Simulation summary

## SrVO3 (P4mm)
HSE06 results
maximum local magnetic moment: 0.71 Bohr magnetons
μ_0M_s: 0.00 T

## SrCa2Be6Al3P9 (P63)
r2SCAN results
heat of formation: -0.74 eV atom⁻¹

## Mn2TiO6 (Pnc2)
r²SCAN+U results
remark: not an altermagnet
transport spin polarization for the optimal current direction: 0.00 %
max. AM spin splitting: 0.00 eV
average AM spin splitting: 0.000 eV

## Cu7O3 (C2/c)
r2SCAN results
cell volume per atom: 10.9 Å³/atom

## Ge2O6Tc (P1)
HSE06 results
calculated energy gap: 2.63 eV

## nickel chromium selenide (Ni2Cr2Se5) (C2/m)
r²SCAN+rVV10 results
remark: the magnetic order is undecided
maximum local magnetic moment: 2.89 Bohr magnetons
μ_0M_s: 0.11 T

## silver ruthenium oxide (Ag4RuO5) (P-1), NM calculation
r2SCAN results
cell volume per atom: 13.9 Å³/atom

## lithium cobalt germanide (LiCo2Ge) (Fm-3m)
r2SCAN results
magnetic moment: 0.00 μ_B/atom

## Ti-Nb-Mn compound Ti3Nb2Mn5 (Cmcm)
r2SCAN results
heat of formation: -0.08 eV atom⁻¹

## BCN (Imm2)
r2SCAN results
mass density: 3.50 g/cm^3
energy above the convex hull of competing phases: 151 meV atom⁻¹
observed: BCN (hexagonal): density 2.237 g/cm³ (powder, X-ray density, sample 2 of 3, X-ray diffraction)

## iron oxide (Fe9O14) (P2_1/c)
r²SCAN+U results
bulk modulus: 203 GPa

## FeGa2MnO12Rh4 (P1)
r²SCAN+U results
energy gain of the lowest magnetic state found (collinear or noncollinear) over the trial's own order: 0.0 meV per magnetic atom
energy gain of noncollinear order at fixed geometry: 0.0 meV per magnetic atom
stabilisation energy of non-collinear magnetic order with respect to the lowest-energy collinear order: 0.0 meV per magnetic atom
noncoplanar stabilization energy relative to the most stable coplanar or collinear spin configuration: 0.0 meV per magnetic atom
ΔE = E(FM) − E(lowest order, noncollinear included): 43 meV per magnetic atom
magnetization allowing for noncollinear spins: 0.06 T

## Zr2S5 (P21/m)
r²SCAN+rVV10 results
cell volume per atom: 21.8 Å³/atom

## thallium rhenium chloride (Tl2Re3Cl18) (P1), (0 1 1) surface plane
r²SCAN+rVV10 results
remark: may be polar
surface energy: 0.15 J/m2

## cobalt tin tungsten oxide (CoSnWO6) (P2)
r²SCAN+U+rVV10 results
magnetic moment: 0.00 μ_B/atom

## beryllium zinc phosphide (Be3Zn3P4) (Pmm2)
r2SCAN results
cell volume per atom: 15.8 Å³/atom

## rhodium telluride (RhTe3) (Pnnm)
r2SCAN results
bulk modulus: 63 GPa

## MnCoPt (Cm)
r2SCAN results
mass density: 12.06 g/cm^3
energy above the convex hull of competing phases: 294 meV atom⁻¹
energy of cohesion: 4.76 eV atom⁻¹
electronic density of states at the Fermi level N(E_F): 0.51 per eV per atom

## cobalt palladium titanium oxide (CoPdTiO6) (P2/c)
r²SCAN+U results
cell volume per atom: 10.3 Å³/atom

## BrSSc (Pmmn)
HSE06 results
calculated min. direct gap: 3.11 eV

## rock salt InSb (Fm-3m)
r²SCAN+rVV10 results
magnetic moment: 0.00 μ_B/atom

## cobalt iron ruthenium sulfide (Co2FeRuS5) (I-4)
r²SCAN+rVV10 results
magnetic moment: 0.08 μ_B/atom

## GeMnNi2O6 (P1)
r²SCAN+U results
cell volume per atom: 10.4 Å³/atom

## silver zirconium niobium sulfide (Ag3ZrNbS5) (P4mm)
r²SCAN+rVV10 results
magnetic moment: 0.00 μ_B/atom

## Ti-Au compound TiAu6 (C2/m), compare: mixture
BEEF-vdW against the same mixture relaxed again results
BEEF-vdW decomposition energy ΔE_d (compound minus competing-phase mixture): 8 meV atom⁻¹

## strontium calcium silicide (SrCaSi) (Pnma)
HSE06 results
calculated min. direct gap: 0.86 eV
calculated E_gap with SO coupling: 0.85 eV

## Fe5Si3 (I4/mcm)
r2SCAN results
bulk modulus: 188 GPa
observed: Fe5Si3 (P63/mcm): bulk modulus 172 GPa (Synchrotron XRD to 96 GPa)

## HfInS5Sb (P2_1/m)
r²SCAN+rVV10 results
mass density: 4.63 g/cm^3
energy above the convex hull of competing phases: 55 meV atom⁻¹
energy of cohesion: 4.41 eV atom⁻¹

## calcium mercury oxide (CaHg2O3) (P6_3/mcm)
r2SCAN results
magnetic moment: 0.00 μ_B/atom

## LaGaTe3 (Pnma)
r²SCAN+rVV10 results
cell volume per atom: 28.7 Å³/atom

## keutschite (AgAsCu2S4), (1 1 2) surface plane
r2SCAN results
remark: may be polar
surface energy: 0.38 J/m2

## Co2CrGa Heusler alloy, j: 0.55, double counting: fixed, kelvin: 600
PBEsol+DMFT at 600 K with J = 0.55 eV and a fixed double counting results
percentage of magnetic-ion-derived states at the poorer edge of the DMFT gap E_g, reported as 0 if E_g is zero or set by a wide band: 0.00 %